Simulation summary

crystal, symmetry, system, method, remark, result, experiment
PbCsClBr2, P4/mmm, -, MACE-MPA-0+D3(BJ) (machine-learned potential), -, stiffness matrix element C44 5.70 GPa, -
InGa3N4, I4/mmm, -, PBEsol, -, "stiffness matrix element C44 170.2 GPa; Poisson's ratio (Voigt–Reuss–Hill average) 0.244; speed of sound (longitudinal, polycrystalline) 7.083 km s⁻¹; transverse sound velocity vt of the polycrystalline aggregate 4.121 km s⁻¹; ΘD (elastic) 626.0 K", -
Sn3P4, P63/m, -, PBE, -, stiffness matrix element C44 13.35 GPa, -
SrBaNI, R3m, -, PET-OMAD-S (machine-learned potential), -, "stiffness matrix element C44 19.96 GPa; Poisson's ratio (Voigt–Reuss–Hill average) 0.273; speed of sound (longitudinal, polycrystalline) 3.524 km s⁻¹; transverse sound velocity vt of the polycrystalline aggregate 1.968 km s⁻¹; ΘD (elastic) 214.1 K", -
SnCd2GeO6, R3, -, MACE-MPA-0 (machine-learned potential), -, "stiffness matrix element C44 70.17 GPa; Poisson's ratio (Voigt–Reuss–Hill average) 0.290; speed of sound (longitudinal, polycrystalline) 5.904 km s⁻¹; transverse sound velocity vt of the polycrystalline aggregate 3.210 km s⁻¹; ΘD (elastic) 468.8 K", -
SnMgPb4Te6, P-3m1, -, MACE-MPA-0 (machine-learned potential), -, stiffness matrix element C44 29.77 GPa, -
Mg2STe, R3m, -, PET-OMat-S (machine-learned potential), -, "stiffness matrix element C44 10.30 GPa; Poisson's ratio (Voigt–Reuss–Hill average) 0.355; speed of sound (longitudinal, polycrystalline) 4.447 km s⁻¹; transverse sound velocity vt of the polycrystalline aggregate 2.110 km s⁻¹; ΘD (elastic) 231.7 K", -
Al3Sb2As, P3m1, -, SevenNet-0 (machine-learned potential), -, "stiffness matrix element C44 18.51 GPa; Poisson's ratio (Voigt–Reuss–Hill average) 0.328; empirical-model Hv 3.122 GPa; speed of sound (longitudinal, polycrystalline) 4.513 km s⁻¹; transverse sound velocity vt of the polycrystalline aggregate 2.282 km s⁻¹; ΘD (elastic) 251.3 K", -
InBa2SbO6, P4/mmm, -, PBEsol, -, "stiffness matrix element C44 68.00 GPa; Poisson's ratio (Voigt–Reuss–Hill average) 0.253; speed of sound (longitudinal, polycrystalline) 5.831 km s⁻¹; transverse sound velocity vt of the polycrystalline aggregate 3.351 km s⁻¹; ΘD (elastic) 456.1 K", -
NbP, I41md, -, PET-OMat-S (machine-learned potential), -, "stiffness matrix element C44 110.1 GPa; Poisson's ratio (Voigt–Reuss–Hill average) 0.252; speed of sound (longitudinal, polycrystalline) 7.123 km s⁻¹; transverse sound velocity vt of the polycrystalline aggregate 4.101 km s⁻¹; ΘD (elastic) 536.3 K", "C44 109 GPa (tetragonal non-centrosymmetric, single crystal, 77 K, ultrasound pulse-echo)"
alpha-Cr, -, -, PBE, doubtful, "stiffness matrix element C44 103.7 GPa; Poisson's ratio (Voigt–Reuss–Hill average) 0.288; speed of sound (longitudinal, polycrystalline) 7.599 km s⁻¹; transverse sound velocity vt of the polycrystalline aggregate 4.146 km s⁻¹; ΘD (elastic) 608.8 K", "C44 100 GPa (bcc, single crystal, 300 K, adiabatic), Poisson's ratio 0.21 (bcc), longitudinal speed of sound 6.612 km/s (298 K, quasi-isotropic), transverse speed of sound 4.005 km/s (polycrystal, 293 K), Debye temperature 630 K (calorimetric, low-temperature limit)"
Rb, Im-3m, -, revPBE, -, stiffness matrix element C44 1.79 GPa; Poisson's ratio (Voigt–Reuss–Hill average) 0.348, "C44 1.71 GPa (cubic, single crystal, 170 K), Poisson's ratio 0.29 (bcc)"
GaBaGeH, P3m1, constrained to the SrGaGeH lattice, MACE-MPA-0 (machine-learned potential), -, "stiffness matrix element C44 51.12 GPa; Poisson's ratio (Voigt–Reuss–Hill average) 0.280; speed of sound (longitudinal, polycrystalline) 4.638 km s⁻¹; transverse sound velocity vt of the polycrystalline aggregate 2.563 km s⁻¹; ΘD (elastic) 317.6 K", -
Hf2P, P-62m, -, SevenNet-0 (machine-learned potential), -, "stiffness matrix element C44 67.04 GPa; Poisson's ratio (Voigt–Reuss–Hill average) 0.339; speed of sound (longitudinal, polycrystalline) 4.250 km s⁻¹; transverse sound velocity vt of the polycrystalline aggregate 2.098 km s⁻¹; ΘD (elastic) 267.4 K", -
Nb3Ta2N5, R-3m, -, PET-MAD-S 1.6 (machine-learned potential), -, "stiffness matrix element C44 153.2 GPa; Poisson's ratio (Voigt–Reuss–Hill average) 0.357; speed of sound (longitudinal, polycrystalline) 5.644 km s⁻¹; transverse sound velocity vt of the polycrystalline aggregate 2.660 km s⁻¹; ΘD (elastic) 403.6 K", -
Ga3Al2As3Bi2, R3m, -, MACE-MPA-0 (machine-learned potential), -, stiffness matrix element C44 18.04 GPa, -
CuAg6Co5, P3m1, -, EAM (force field), -, "stiffness matrix element C44 39.42 GPa; Poisson's ratio (Voigt–Reuss–Hill average) 0.352; speed of sound (longitudinal, polycrystalline) 4.532 km s⁻¹; transverse sound velocity vt of the polycrystalline aggregate 2.167 km s⁻¹; ΘD (elastic) 298.4 K", -
NiPtSi4, R-3m, -, PET-OMat-S (machine-learned potential), -, stiffness matrix element C44 19.22 GPa, -
RhCuAl4, P4/mmm, -, MACE-MPA-0 (machine-learned potential), -, stiffness matrix element C44 48.81 GPa, -
AlInSb2, P3m1, -, MACE-MPA-0 (machine-learned potential), -, "stiffness matrix element C44 18.31 GPa; Poisson's ratio (Voigt–Reuss–Hill average) 0.301; empirical-model Hv 3.051 GPa; speed of sound (longitudinal, polycrystalline) 3.821 km s⁻¹; transverse sound velocity vt of the polycrystalline aggregate 2.040 km s⁻¹; ΘD (elastic) 211.6 K", -
AgHF2, R-3m, -, SevenNet-0 (machine-learned potential), -, "stiffness matrix element C44 3.51 GPa; Poisson's ratio (Voigt–Reuss–Hill average) 0.453; speed of sound (longitudinal, polycrystalline) 3.110 km s⁻¹; transverse sound velocity vt of the polycrystalline aggregate 0.912 km s⁻¹; ΘD (elastic) 127.0 K", -
ZnNi3Cr2, P4/mmm, -, MACE-MPA-0 (machine-learned potential), -, stiffness matrix element C44 131.6 GPa, -
fluorite-type CoSi2, Fm-3m, -, PBE, -, "stiffness matrix element C44 86.42 GPa; Poisson's ratio (Voigt–Reuss–Hill average) 0.336; speed of sound (longitudinal, polycrystalline) 7.330 km s⁻¹; transverse sound velocity vt of the polycrystalline aggregate 3.644 km s⁻¹; ΘD (elastic) 520.2 K", "C44 84 GPa (single crystal, 298 K, ultrasonic), Debye temperature 520 K (calorimetric, low-temperature specific heat)"
rock-salt ZrN, Fm-3m, -, RPBE, -, "stiffness matrix element C44 114.1 GPa; Poisson's ratio (Voigt–Reuss–Hill average) 0.252; speed of sound (longitudinal, polycrystalline) 7.764 km s⁻¹; transverse sound velocity vt of the polycrystalline aggregate 4.470 km s⁻¹; ΘD (elastic) 639.8 K", "C44 138 GPa (rock salt), Poisson's ratio 0.22 (sound velocity), Debye temperature 515 K (calorimetric, heat capacity)"